First-principles data

1. Ag$_{7}$Cd (space group Fm-3m, No. 225): DFT (r2SCAN) λ$_{ep}$⟨(ħω)²⟩ 28.1 meV², logarithmic average phonon frequency ω$_{log}$ in r2SCAN, including any spin-orbit correction 11.4 meV
2. NaInP$_{2}$Se$_{6}$ (space group Fdd2, No. 43): DFT (r2SCAN) density 3.87 g cm⁻³, energy above the lowest-energy combination of other phases -8 meV atom⁻¹, crystal binding energy relative to isolated atoms 3.06 eV atom⁻¹
3. Mg2In2Te5 (space group C2): r2SCAN+rVV10 bulk modulus K 27 GPa
4. Bi$_{3}$InSe$_{6}$ (space group R3m, No. 160), temperature: 900, bands: hse06, doping: 19: r2SCAN's bands fitted to HSE06's (with spin-orbit coupling) band gap E$_{g}$ used in the calculation (HSE06 including spin–orbit interaction, overlap counted as negative) 0.30 eV
5. Al$_{5}$As$_{3}$S$_{3}$ (space group Pmm2, No. 25): DFT (r2SCAN) density 3.01 g cm⁻³, energy above the lowest-energy combination of other phases 25 meV atom⁻¹, crystal binding energy relative to isolated atoms 4.10 eV atom⁻¹
6. BaPd (space group Cmcm, No. 63): DFT (r2SCAN) hyperbolic bandwidth 0.00 eV, C*$_{ab}$ 4, CIELAB lightness 71, a* (redness/greenness) 0.00, yellowness (b*) 4, lowest principal plasma energy 1.42 eV
7. CdPt3O6 (space group Cmmm): DFT (r2SCAN) cell volume per atom 12 Å³ per atom
8. Ni$_{2}$Si (10-11) surface (space group P-62m, No. 189), nonmagnetic calculation: DFT (r2SCAN) specific surface energy 2.0 J m-2
9. La$_{3}$Cu$_{2}$In$_{3}$ (space group C2/m, No. 12): DFT (r2SCAN) bulk modulus K 54 GPa
10. zeta-Nb$_{2}$O$_{5}$: HSE06, of the electrons alone, at long wavelengths refractive index anisotropy (Δn) 0.245, real part of the refractive index 2.254 [expt.: refractive index = 2.64 (B, at 632.8 nm)]
11. Sc$_{8}$HfN$_{6}$ (2-1-13) surface (space group R-3, No. 148): DFT (r2SCAN) WF 3.0 eV
12. DyPaO4 (space group P4/mmm): hybrid DFT (HSE06) (remark: 4f levels left out) calculated smallest valence-to-conduction band separation at the same k-point 4.31 eV
13. Sr$_{7}$In$_{3}$O$_{2}$ (space group Cmmm, No. 65): DFT (r2SCAN) heat of formation -1.3 eV atom⁻¹
14. ilmenite ZnSnO$_{3}$, temperature: 300, mass of: Sn, mass: 72.6: Boltzmann equation in r2SCAN, with Sn's mass set to 72.6 wave-like tunneling fraction of the lattice thermal conductivity at 300 K from the Boltzmann transport equation in r2SCAN with the mass of one element altered 5.00 %, four-phonon scattering fraction for heat-carrying modes at 300 K from the Boltzmann transport equation with r2SCAN and an altered atomic mass for one element 14.0 %, κ-weighted median phonon MFP at 300 K with mass substitution on one element (Boltzmann transport, r2SCAN meta-GGA) 40.6 nm, κ$_{L}$ along a at 300 K (BTE, r2SCAN, one element's mass modified) 7.85 W/(m·K), κ$_{l}$,b (300 K, BTE, r2SCAN, mass substitution on one element) 7.85 W/(m·K), r²SCAN Boltzmann transport lattice thermal conductivity κ$_{lat}$ along c at 300 K with an artificial mass for one element 5.61 W/(m·K)
15. Ca$_{2}$GaSi$_{3}$ (space group Imm2, No. 44): r2SCAN with the coupling to phonons γ (r2SCAN, with SOC correction if any) 6.82 mJ/(mol K²)
16. Cd5TeSe4 (space group P3m1): hybrid DFT (HSE06) calculated VBM–CBM gap 0.9 eV [expt.: CdSe0.8Te0.2 (alloy, P63mc): band gap = 1.56 eV (film, optical absorption)]
17. MnCoGe (space group P6$_{3}$mc, No. 186): DFT (r2SCAN) cell volume per atom 13 Å³ per atom
18. AlGeSe (space group R-3m, No. 166): hybrid DFT (HSE06) calculated VBM–CBM gap 1.4 eV
19. orthorhombic GeS (space group Pnma): r2SCAN+D3 density 4.03 g cm⁻³, energy above the lowest-energy combination of other phases 14 meV atom⁻¹ [expt.: density = 4.24 g/cm³ (single crystal, 298 K)]
20. CuInTeS (space group I2$_{1}$2$_{1}$2$_{1}$, No. 24): hybrid DFT (HSE06) cell volume per atom 26 Å³ per atom
21. Li$_{2}$Cu$_{5}$Si$_{4}$O$_{14}$ (space group P-1, No. 2): r2SCAN+U with the gap of HSE06, with independent particles 365 nm k value of the film 0.00, film refractive index at 365 nm 1.88
22. CaCdSeS (10-10) surface (space group P3m1, No. 156): r2SCAN+rVV10 specific surface energy 0.6 J m-2
23. ScIn$_{3}$N$_{4}$ (space group Cm, No. 8), temperature: 300, mass of: Sc, mass: 114.8: Boltzmann equation in r2SCAN, with Sc's mass set to 114.8 r2SCAN Boltzmann-transport lattice thermal conductivity κ$_{lat}$ at 300 K, averaged over x, y and z, with the mass of one element artificially changed 77.13 W/(m·K), lattice thermal conductivity along the most conductive direction at 300 K (BTE, r2SCAN, atomic mass of one element changed) 82.95 W/(m·K), lattice thermal conductivity along the least conductive direction at 300 K (BTE, r2SCAN, one element's atomic mass modified) 73.26 W/(m·K), κ$_{L}$,max/κ$_{L}$,min at 300 K (r²SCAN, BTE, mass of one element modified) 1.13, κ$_{lat}$ (avg., isotopically pure, 300 K, r2SCAN-BTE, mass of one element modified) 77.55 W/(m·K), mean relative phonon linewidth at 300 K (BTE, r2SCAN, one element's mass changed) 0.30 %
24. Ba$_{3}$Cu$_{4}$As$_{4}$ (401) surface (space group C2/m, No. 12): DFT (r2SCAN) (remark: perhaps lowered by a distortion) specific surface energy 0.7 J m-2
25. Hf$_{3}$Se$_{2}$ (space group P6$_{3}$/mmc, No. 194): vdW-DF-cx cell volume per atom 20 Å³ per atom
26. LaRh$_{5}$As$_{2}$ (space group Immm, No. 71): DFT (r2SCAN) heat of formation -0.7 eV atom⁻¹
27. Zr$_{3}$Ir (101) surface (space group I-42m, No. 121): DFT (r2SCAN) specific surface energy 1.8 J m-2
28. Mg$_{3}$WN$_{4}$ (space group Pmn2$_{1}$, No. 31): perturbation theory (r2SCAN) AMSET input high-frequency relative permittivity 4.6
29. chalcopyrite CdSiAs$_{2}$: DFT (r2SCAN) lattice thermal conductivity κ$_{a}$ at 300 K from r2SCAN BTE calculations 7.91 W/(m·K), lattice thermal conductivity along the b axis at 300 K (BTE, r2SCAN) 7.91 W/(m·K), lattice thermal conductivity along the c axis at 300 K (BTE, r2SCAN) 7.14 W/(m·K), phonon mean free path at 50% cumulative lattice thermal conductivity at 300 K (BTE, r2SCAN) 238.0 nm, average LTC at 300 K excluding isotope scattering, from r2SCAN Boltzmann transport calculations 7.77 W/(m·K), 4ph scattering rate Γ$_{4ph}$ normalised by the total rate for heat-carrying modes at 300 K (BTE with r2SCAN force constants) 14.1 %
30. Ba$_{2}$Cu$_{2}$ZrS$_{5}$ (space group C2/m, No. 12): DFT (r2SCAN) shear modulus 34 GPa, E 86 GPa
31. MgHg2Te3 (space group Imm2): a fit to the RPA's screening (on r2SCAN's bands) screening wavenumber 1.10 Å⁻¹
32. delafossite CuGaO2 (space group R-3m): DFT (r2SCAN) phonon mean free path at 50% cumulative lattice thermal conductivity at 300 K (BTE, r2SCAN) 120.3 nm, 4ph scattering rate Γ$_{4ph}$ normalised by the total rate for heat-carrying modes at 300 K (BTE with r2SCAN force constants) 15.1 %